Calculated properties

When GdCuO2 (P63/mmc) is calculated with rigid-ion Morse (force field) (remark: doubtful: it relaxed to a cell whose proportions differ from the given one's by over 8%), the average volume per atom is 15.8 Å^3/atom.
We ran r2SCAN+SOC on Zr4AuGaN2 (P-6m2) and found that its average volume per atom is 16.3 Å^3/atom.
We ran SevenNet-0 (machine-learned potential) on Ba3As5PN8O6 (P1) and found that its average volume per atom is 15.4 Å^3/atom.
Experiment gives unstrained RuAl (Pm-3m) a volume of 13.39 Å³/atom (diffraction). We ran r2SCAN on CsCl-type ruthenium aluminide (-1.5% biaxial strain in the (110) plane) and found that its average volume per atom is 13.0 Å^3/atom.
We ran LDA on HfPt2Au (I4/mmm) (+1% biaxial strain in the (001) plane) and found that its average volume per atom is 16.2 Å^3/atom.
We ran LDA on LaRhNiZn (R3m) and found that its average volume per atom is 17.9 Å^3/atom.
When Y3SbS2 (Immm) is calculated with r2SCAN+D3(BJ), the average volume per atom is 23.7 Å^3/atom.
We ran PET-OMat-S (machine-learned potential) on Si3C (C2/m) (-0.75% biaxial strain in the (001) plane) and found that its average volume per atom is 14.9 Å^3/atom.
We ran optB86b-vdW on ordered W0.5Mo0.5Si0.5Ge1.5 (Amm2) and found that its average volume per atom is 14.9 Å^3/atom.
When Ga2S2Te (Cc) is calculated with r2SCAN, the average volume per atom is 26.1 Å^3/atom.
We ran PET-OMAD-S (machine-learned potential) on Sn3NO4F3 (R3) (at 2.5 GPa) and found that its average volume per atom is 15.1 Å^3/atom.
When YRhPtAu (Pmmm) is calculated with PBEsol, the average volume per atom is 17.0 Å^3/atom.